Calculated properties

compound; symmetry; case; functional; remark; result; lab value
CuCo2AlO4; C2/m; at 6 GPa; LDA; -; V/N 9.3 Å³/atom; -
A15 Ta3Au; Pm-3n; (110)-plane biaxial strain: +1.5%; WC; -; density of states within about 0.2 eV of the Fermi energy 1.376 states/eV per atom; -
HfNiGe; F-43m; -; MACE-MPA-0+D3(BJ) (machine-learned potential); -; lowest zone-center optical phonon frequency (negative if imaginary) 190.0 1/cm; -
stannite-type CuZn2GaS4; -; uniaxial strain ε = -1.5% along [001]; LDA; -; "strain energy per atom 0.846 meV atom⁻¹; uniaxial stress (+ tensile, − compressive) -0.974 GPa"; -
Tl2BiSbSe4; C2/m; -2% biaxial strain in the (010) plane; GGA-PBEsol; -; V/N 27.4 Å³/atom; -
willemite-II Si3N4; -; -; PBE0@PBE; -; calculated bandgap 6.24 eV; Si3N4 (amorphous): band gap = 5.0 eV (approximate value)
LuNbS4; I-4m2; -; GGA-PBEsol; -; formation enthalpy -1.21 eV/atom; -
GeSi15; Amm2; -; HSEsol; -; calculated minimum direct energy gap 1.193 eV; -
LuTaO4; I-4m2; -; GGA-PBEsol; -; calculated bandgap 2.55 eV; -
NbP; Pnma; under biaxial strain of +3.6% in the (100) plane, other dimensions fixed; WC; -; calculated bandgap 0.00 eV; unstrained NbP (non-centrosymmetric tetragonal, I41md): band gap = 0 eV (metallic, no gap)
InGaAlAs3; P3m1; -; GGA-PBEsol; -; "isotropic shear modulus μ (Hill approximation) 35.02 GPa; Young's modulus E in the Hill approximation 88.97 GPa; elastic modulus C11 116.1 GPa; elastic modulus C12 40.13 GPa; elastic modulus C13 34.89 GPa"; -
Hg2CdTe3; P3m1; -; MACE-MPA-0 (machine-learned potential); -; formation enthalpy -0.29 eV/atom; -
LiRh2As; Fm-3m; -; PET-OMat-S (machine-learned potential); without LO-TO splitting; top zone-centre optical mode 425 1/cm; -
ScInO3; R32; +3% biaxial strain in the (0001) plane; SevenNet-0 (machine-learned potential); -; V/N 13.0 Å³/atom; -
SrHfP2; R-3m; at 1.5 GPa; GGA-PBEsol; -; "density of states within about 0.2 eV of the Fermi energy 0.156 states/eV per atom; mean magnitude of the group velocity on the Fermi surface 6.096 10⁵ m/s"; -
Ga2SeS; -; two-dimensional crystal; GGA-PBEsol; -; "⟨dNN⟩ 2.396 Å; out-of-plane distance between the outermost atoms 3.103 Å; a-axis length 3.685 Å; lattice parameter b 9.795 Å; mean Ga-site bond distance (CN = 4) 2.429 Å"; -